Computed values

rVV10 gives C10H4Br2N4S4 (space group P21/c) a calculated energy band gap of 1.16 eV.
M06-HF gives Mg2C (space group Fm-3m) (+2% uniaxial strain along [111]) a calculated energy band gap of 5.23 eV.
HSE06 hybrid DFT gives B$_4$N$_3$Sb (space group Amm2, no. 38) a calculated energy band gap of 0.00 eV.
B1WC predicts that As$_4$TeO$_7$ (space group P$\bar{1}$, no. 2) has a calculated energy band gap of 2.59 eV.
HSE06 hybrid DFT gives monoclinic TaBiBa$_2$O$_6$ (biaxial ε$_∥$ = -1.5%, (010) plane) a calculated energy band gap of 3.53 eV. As measured, TaBiBa2O6 (R-3) has a band gap of 3.2 eV (film, 40 nm, optical absorption).
r2SCAN meta-GGA gives VCu$_3$Se$_2$Te$_2$ (space group I$\bar{4}$m2, no. 119) a calculated energy band gap of 0.71 eV.
GGA-PBEsol predicts that Mo3Co4Ni5 (space group P4/mmm) (-0.75% uniaxial strain along [110]) has a calculated energy band gap of 0.00 eV.
r2SCAN+rVV10 predicts that H$_2$Ca$_2$O$_3$ (space group P$\bar{3}$m1, no. 164) (uniaxial strain ∥ [11$\bar{2}$0]: +1.6%) has a calculated energy band gap of 4.44 eV.
HSE06 hybrid DFT gives indium tungsten oxide (In$_6$WO$_{12}$) (space group R$\bar{3}$, no. 148) (with the lattice vectors of Tl$_6$WO$_{12}$) a calculated energy band gap of 2.62 eV.
AM05 predicts that platinum palladium silicide (PtPdSi$_2$) (space group P2$_1$/m, no. 11) (+3.6% (010) biaxial strain, out-of-plane dimension fixed) has a calculated energy band gap of 0.00 eV.
DFT-LDA predicts that 1T-vanadium ditelluride (uniaxial strain ∥ [0001]: +1%) has a calculated energy band gap of 0.00 eV.
DFT-LDA gives graphite (C) (space group P63/mmc) a calculated energy band gap of 0.00 eV. In experiments on C (P63/mmc), the band gap is 0.0 eV (graphite, 0 K).
HSE06+D3(BJ) gives hafnium zirconium ruthenium nitride (HfZrRu$_2$N$_4$) (space group P3m1, no. 156) a calculated energy band gap of 0.00 eV.
evGW0@PBEsol gives AgTeO$_3$ (space group P2$_1$/m, no. 11) a calculated energy band gap of 2.70 eV.
HSE06 hybrid DFT predicts that the Pd-Sn compound Pd$_2$Sn$_3$ (space group P6$_3$/mmc, no. 194) (biaxial ε$_∥$ = -3%, (10$\bar{1}$0) plane) has a calculated energy band gap of 0.00 eV.
HSE06 hybrid DFT predicts that Pb$_3$O$_4$ (lead(II,IV) oxide) (space group P4$_2$/mbc, no. 135) (biaxial ε$_∥$ = -2%, (100) plane) has a calculated energy band gap of 2.15 eV. In the lab, unstrained Pb3O4 (red lead, P42/mbc) shows a band gap of 2.25 eV.
GFN1-xTB (tight binding) predicts that Ge5Si7C4 (space group Pm) (at 15 GPa) has a calculated energy band gap of 0.00 eV.
r2SCAN meta-GGA predicts that lanthanum palladium antimonide (LaPdSb) (space group P6$_3$/mmc, no. 194) has a calculated energy band gap of 0.00 eV.
HSE06 hybrid DFT predicts that manganese nickel sulfide (Mn$_3$NiS$_6$) (space group R$\bar{3}$, no. 148) (remark: doubtful) has a calculated energy band gap of 0.00 eV.
HSE06 hybrid DFT predicts that Ga$_4$Si$_2$TeSe (space group I$\bar{4}$, no. 82) has a calculated energy band gap of 1.29 eV.
HSE06 hybrid DFT gives barium rhenium fluoride (BaReF$_6$) (space group R$\bar{3}$, no. 148) a calculated energy band gap of 4.07 eV.
HSE06 hybrid DFT gives Al$_2$GaBSb$_4$ (space group Imm2, no. 44) a calculated energy band gap of 0.00 eV.
HSE12s gives the Hf-Fe-Pd compound HfFePd$_6$ (space group P4/mmm, no. 123) a calculated energy band gap of 0.00 eV.
PBEsol+DMFT predicts that the Hf-V-Co compound Hf$_3$VCo$_4$ (space group P4/mmm, no. 123) has a calculated energy band gap of 0.00 eV.